DFT results

GeSi3 in P3m1 (at 0.5 GPa) was studied in TPSS, where its calculated band gap equals 0.4 eV.
Ga2CS in R3m (+2% uniaxial strain along [0001], other dimensions held) was studied in DFT (PBEsol) (remark: without LO-TO splitting), where its top optical phonon equals 622 cm⁻¹.
AlBN2 in P-6m2 (at 8 GPa) was studied in PBE+D3(BJ), where its change in volume equals -15.33 %.
Cd3F2Br4 in I4/mmm was studied in SevenNet-0 (machine-learned potential), where its energy of formation equals -1.3 eV per atom.
CoIr7Zr4 in C2/m, no. 12 was studied in RPBE, where its density of states within about 0.4 eV of the Fermi level equals 0.997 states/eV per atom.
A 2D slab of Mo2SeS3 (+1.6% in-plane biaxial strain) was studied in GFN1-xTB (tight binding), where its hole mass (harmonic mean over directions) equals 1.199 m_e, its energy relative to the unstrained cell equals 5.143 meV/atom and its mean in-plane stress, positive in tension equals 1.591 N/m.
GaGeSbSe4 in I-4m2, no. 119 (1.5 GPa) was studied in DFT (LDA), where its change in volume equals -2.213 %.
ST12 germanium was studied in optB88-vdW, where its volume equals 22 Å³ per atom. Experiment gives it a volume of 20.45 Å³/atom (diffraction).
Within optB88-vdW, a sheet of BiSbS3 (+1.6% biaxial strain in its plane) is found to have a mean in-plane stress, positive in tension of 1.451 N/m.
Within RPBE, InAlN2 in P3m1, no. 156 is found to have a volume of 14 Å³ per atom.
A 2D slab of tantalum disulfide (+2.4% in-plane biaxial strain) was studied in DFT (PBE), where its lowest optical phonon at the zone centre (negative if imaginary) equals 203.9 cm⁻¹.
α-Sn in Fd-3m (at 2 GPa) was studied in DFT (PBEsol), where its density of states within about 0.2 eV of the Fermi level equals 0.054 states/eV per atom.
Au in Fm-3m was studied in DFT (PBEsol), where its lattice constant a equals 4.080 Å, its density equals 19.26 g/cm³, its mean distance to the nearest neighbour equals 2.885 Å, its shortest distance from Au to its first shell of neighbours equals 2.885 Å and its longest distance from Au to its first shell of neighbours equals 2.885 Å. In the lab, it shows a = 4.08 Å (fcc) and a density of 19.3 g/cm³ (pure).
Pb2Co3 in R-3m, no. 166 was studied in DFT (PBEsol), where its density of states within about 0.2 eV of the Fermi level equals 1.347 states/eV per atom, its spin polarisation near the Fermi level equals -59.05 % and its largest spin moment on one atom equals 1.266 μB.
Within WC, AgNi in P-6m2, no. 187 is found to have a mean Fermi velocity of 2.842 10⁵ m/s and a largest spin moment on one atom of 0.354 μB.
MnTe in Cmcm (+2.4% uniaxial strain along [010]) was studied in DFT (PBE), where its net moment equals 0.0 μB per atom.
A sheet of PdTiMoSe6 was studied in DFT (PBE), where its lattice constant a equals 3.288 Å, its lattice constant b equals 18.81 Å, its mean distance to the nearest neighbour equals 2.526 Å, its height between the outermost atoms equals 3.896 Å, its shortest distance from Pd to its first shell of neighbours equals 2.466 Å and its longest distance from Pd to its first shell of neighbours equals 2.487 Å.
Within MACE-MPA-0 (machine-learned potential), a 2D slab of tantalum diselenide (uniaxial strain of +1.5% parallel to the shortest primitive vector) is found to have an energy relative to the unstrained cell of 1.633 meV/atom and a uniaxial stress, positive in tension of 0.994 N/m.
Within DFT (PBE), Sc6InAlN8 in Pmmm (+0.75% uniaxial strain along [100]) is found to have a lattice constant a of 3.207 Å, a lattice constant b of 6.337 Å, a lattice constant c of 9.011 Å, a density of 4.747 g/cm³, a mean distance to the nearest neighbour of 2.192 Å and a shortest distance from Al to its first shell of neighbours of 2.170 Å.
GdNaO2 in I41/amd, no. 141 was studied in DFT (r2SCAN), where its largest spin moment on one atom equals 6.868 μB.
Within DFT (PBE), α-tantalum is found to have a density of states within about 0.2 eV of the Fermi level of 1.307 states/eV per atom and a mean Fermi velocity of 6.121 10⁵ m/s.
Within hybrid DFT (HSE06), Ni3LiNa2O6 in P-1, no. 2 ((010) plane strained biaxially by -4.5%) is found to have a largest spin moment on one atom of 0.866 μB.
Zr2LaRbO6 in Amm2, no. 38 ((001) plane strained biaxially by +2.4%) was studied in DFT (PBE), where its lattice constant a equals 8.589 Å, its lattice constant b equals 6.028 Å, its lattice constant c equals 5.848 Å, its density equals 5.514 g/cm³, its mean distance to the nearest neighbour equals 2.211 Å and its shortest distance from Zr to its first shell of neighbours equals 2.077 Å.
In5Ga3P3Sb5 in Pm (-1.2% biaxial strain in the (100) plane) was studied in DFT (r2SCAN), where its longest distance from In to its first shell of neighbours equals 2.840 Å and its strain normal to the (100) plane equals 0.994 %.
Within DFT (PBE), PbZrSr2O6 in C2/m, no. 12 is found to have a mean distance from the Pb site to its 6 nearest neighbours of 2.188 Å.
Li2HfO3 in C2/m (+2% biaxial strain in the (001) plane) was studied in DFT (LDA), where its lowest optical phonon at the zone centre (negative if imaginary) equals 195.8 cm⁻¹, its mean electronic relative permittivity equals 3.782 and its long-wavelength refractive index (mean over directions) equals 1.945.
HfAl2CaO6 in P4/mmm, no. 123 (6 GPa) was studied in DFT (PBE), where its mean electron mass equals 0.57 electron masses.
Ni2CdO4 in Fd-3m, no. 227 ((110) plane strained biaxially by -1.5%) was studied in DFT (PBEsol), where its net moment equals 0.3 μB per atom.
Within rigid-ion Morse (force field), Mg2GeSnO6 in R3, no. 146 is found to have a volume of 11 Å³ per atom.
Within TPSS, AgVP2 in R-3m is found to have a calculated band gap of 0.0 eV.
Within PET-OMAD-S (machine-learned potential), NbScGe4 in F222, no. 22 is found to have a volume of 17 Å³ per atom.
alpha-lithium aluminate was studied in PBE+D3(BJ), where its mean electronic relative permittivity equals 3.103, its long-wavelength refractive index (mean over directions) equals 1.762 and its birefringence (extraordinary less ordinary index) equals -0.059. Experimentally, LiAlO2 (phase not stated) has a refractive index of 1.606 (at 589 nm, along c).